First-principles data

Crystal & Symmetry & Functional & Remark & Result & expt. \\
\hline
thallium vanadium sulfide & No. 217 & rev-vdW-DF2 & - & length of lattice vector a 7.545 Å & a = 7.51 Å \\
wurtzite ZnS & P63mc & vdW-DF-cx & - & stiffness matrix element C33 145 GPa; stiffness matrix element C44 26.9 GPa; stiffness matrix element C66 31.5 GPa & C33 140 GPa (single crystal, ultrasonic), C44 28.6 GPa, C66 32.4 GPa \\
Dy$_{4}$GaSbS$_{9}$ & No. 41 & HSE & 4f levels left out & theoretical minimum direct energy gap 3.18 eV & band gap 2.58 eV (orthorhombic) \\
bcc elemental iron & - & r2SCAN+rVV10 & - & stiffness matrix element C33 233 GPa; stiffness matrix element C44 104 GPa; stiffness matrix element C66 104 GPa & C44 116.4 GPa (α, single crystal) \\